First-principles data

Calculations on BC8 Si with LAK yield an average volume per atom of 18.7 Å^3/atom. In the lab, Si (Ia-3) shows a volume of 18.26 Å³/atom (diffraction). With PET-OMat-S+D3(BJ) (machine-learned potential), we obtain for Ba$_{2}$Mg$_{2}$SeS$_{3}$ (space group Pmm2) an average volume per atom of 25.7 Å^3/atom. With r²SCAN, we obtain for Cu$_{2}$CdSnSSe$_{3}$ (space group Cm) (uniaxial strain ε = +3% along [010]) a strain energy per atom of 4.468 meV atom⁻¹ and a uniaxial stress σ (positive in tension) of 2.004 GPa. Calculations on WMoRuPt (space group Pmmm) with HSE yield an electronic DOS in a window of about ±0.2 eV centered on the Fermi energy of 0.391 states/eV per atom and a mean Fermi speed of 8.000 10⁵ m/s. Calculations on V3Se2 (space group I4/mmm) with LDA yield an average volume per atom of 15.6 Å^3/atom. Calculations on Ca$_{2}$Au$_{2}$AsP (space group P3m1) (+3.6% shear deformation between [0001] and [11-20]) with GGA-PBEsol yield a lowest zone-centre optic mode frequency (negative when imaginary) of 19.97 cm⁻¹. With GGA-PBEsol, we obtain for ordered Sn$_{0.2}$Ge$_{0.1}$Si$_{0.7}$ (space group Imm2) a Hill shear modulus of 47.07 GPa, an E$_{VRH}$ of 117.3 GPa, a Poisson's ratio from the Hill-averaged bulk and shear moduli of 0.246, an empirically predicted hardness H$_{V}$ of 7.108 GPa, a longitudinal sound velocity v$_{l}$ (polycrystalline) of 6.153 km s⁻¹ and a transverse sound velocity v$_{t}$ of the polycrystalline aggregate of 3.573 km s⁻¹. With optB88-vdW, we obtain for TlIn$_{4}$Cl$_{2}$Br$_{3}$ (space group C2/m) (remark: doubtful: the cell and its end members may not have kept one structure) an energy relative to the composition-weighted average of Tl$_{5}$Cl$_{2}$Br$_{3}$ and In$_{5}$Cl$_{2}$Br$_{3}$ in their C2/m forms of -0.783 meV atom⁻¹.